Pt5 Ti3 [Amm2, orthorhombic] was studied in r²SCAN, where its volume equals 15 Å³/atom. As measured, Pt5 Ti3 (Ibam) has a volume of 15.21 Å³/atom (diffraction).

Ge3 Nb4 [C2/m, monoclinic] was studied in r²SCAN, where its volume equals 17 Å³/atom.

spinel Ni2CoO4 [Fd-3m, cubic] was studied in r²SCAN+U, where its volume equals 10 Å³/atom.

Ta3N3SeS2 [Pmmn] was studied in B3LYP, where its volume equals 30 Å³/atom.

Within r²SCAN+rVV10, In1 Rh1 Ru1 Sb4 [P21/c, monoclinic] is found to have a volume of 22 Å³/atom.

Be2 In1 N5 Si2 [P21, monoclinic] was studied in r²SCAN, where its volume equals 10 Å³/atom.

Within r²SCAN, N4 Ta1 Tb1 Ti1 [Pbca, orthorhombic] is found to have a volume of 12 Å³/atom.

Ag2 Cd1 Ge1 O4 [C2/m, monoclinic] was studied in r²SCAN, where its volume equals 13 Å³/atom.